DFT results

Formula & Symmetry & Case & Method & Remark & Result & measured \\
\hline
TaRe4N3 & #187 & - & r2SCAN & - & density ρ 17.82 g/cm^3; energy above the lowest-energy combination of other phases 137 meV atom⁻¹; atomisation energy per atom 6.92 eV per atom; electronic DOS g(EF) 0.28 per eV per atom & - \\
GeO2 & #61 & - & G0W0@r2SCAN & - & calculated QP gap at the G0W0 level 4.93 eV & GeO2 (rutile, P42/mnm): band gap = 4.68 eV (10 K, optical absorption) \\
BaZr4Tc3Sb & #129 & - & r2SCAN & - & surface energy of the most stable facet and termination 0.22 J/m²; work function ϕ of the energetically favoured termination of the easiest-to-form crystal face 1.90 eV & - \\
RaSnO3 & #194 & - & HSE06 & - & calculated energy band gap 3.33 eV & - \\
Ti3Cu4Sn4 & #215 & - & r2SCAN & - & volume 19.4 Å³/atom & - \\
monoclinic MoO2 & - & - & r2SCAN & - & density ρ 6.50 g/cm^3; atomisation energy per atom 5.84 eV per atom; electronic DOS g(EF) 0.197 per eV per atom & density = 6470 kg/m³ (298 K), cohesive energy = 6.03 eV per atom (heats of formation) \\
MoTe2O7 & #14 & point defect K_i & the study of a defect (r2SCAN, against HSE06's band edges, with one trapped carrier's self-interaction removed) & - & defect formation energy E_f (EF at midgap, most favorable chemical potentials) 0.99 eV; mid-gap formation enthalpy ΔHf of the K interstitial (Δμ_K = 0 relative to the element) -2.22 eV & - \\
Pt3Ga2Te2 & R-3m & - & PBEsol & - & calculated energy band gap 0.00 eV & - \\
BaSm2PtO5 & #127 & - & HSE06 & 4f levels left out & calculated energy band gap 3.90 eV & - \\
B4As3P & Pmn21 & (230) surface & r2SCAN+rVV10 & - & surface formation energy 1.61 J/m² & - \\
ThHfO4 & #13 & - & r2SCAN, of the electrons alone, at long wavelengths & - & Δn 0.069; index of refraction (n) 2.101 & - \\
Sc4C2SBr & #187 & - & r2SCAN & - & density ρ 4.05 g/cm^3; energy above the lowest-energy combination of other phases 9 meV atom⁻¹; atomisation energy per atom 5.83 eV per atom; electronic DOS g(EF) 0.36 per eV per atom & - \\
Pt8Zn6Te & #123 & - & HSE06 & - & calculated energy band gap 0.00 eV & - \\
Pb2MnO6 & P42/mnm & - & r2SCAN+U & - & calculated energy band gap 0.66 eV & - \\
Cu4Al4TeS7 & #38 & no spin & r2SCAN & - & density ρ 3.84 g/cm^3; atomisation energy per atom 4.17 eV per atom & - \\
AlNbN2 & #186 & (20-23) surface & r2SCAN & may be polar & surface formation energy 2.17 J/m² & - \\
K8Gd8O13N3H3 & #166 & (0001) surface & r2SCAN & may be polar & surface formation energy 0.96 J/m² & - \\
V6CrHg2 & #139 & - & r2SCAN & - & calculated energy band gap 0.00 eV & - \\
KGd(CO3)2 & #15 & (10-1) surface & r2SCAN & perhaps lowered by a distortion & surface formation energy 0.53 J/m² & - \\
orthorhombic CoTe2 & #58 & - & r2SCAN & - & magnetic moment per atom 0.33 Bohr magnetons per atom & - \\
Tl2In2SiS6 & #140 & - & r2SCAN+rVV10 & - & ΔEf -0.70 eV per atom & - \\
Zr2Pb & #194 & (21-30) surface & r2SCAN & - & vacuum work function 3.83 eV & - \\
WRe3C2 & P-6m2 & (20-21) surface & r2SCAN & - & surface formation energy 3.73 J/m² & - \\
Cs2SnTeSe2 & #12 & - & r2SCAN & - & ΔEf -1.04 eV per atom & - \\
Lu3Al3Ti2O12 & #230 & - & HSE06 & - & calculated minimum vertical gap between the valence and conduction bands 2.92 eV; calculated band-gap energy (incl. SOC) 2.92 eV & - \\
Ti2InBi & P4/nmm & - & r2SCAN & - & magnetic moment per atom 0.00 Bohr magnetons per atom & - \\
Ca2TiO4 & Pbam & (111) surface & r2SCAN & - & valence band maximum below the vacuum level 4.79 eV & - \\
Sr2MgP2 & #36 & - & LAK & - & calculated energy band gap 1.91 eV & - \\
CsHf6Si10Te2 & P-4m2 & - & r2SCAN+rVV10 & - & ΔEf -0.69 eV per atom & - \\
PbB2O4 & #60 & compare: mixture & RPBE against the same mixture relaxed again & - & RPBE energy relative to the mixture of competing phases -51 meV atom⁻¹ & - \\
Mg3ZnInGa7Te16 & #81 & - & r2SCAN & - & density ρ 5.05 g/cm^3; energy above the lowest-energy combination of other phases 6 meV atom⁻¹; atomisation energy per atom 2.89 eV per atom & - \\
Sb2AsS2 & #12 & - & HSE06 & - & calculated minimum vertical gap between the valence and conduction bands 0.88 eV; calculated band-gap energy (incl. SOC) 0.63 eV & - \\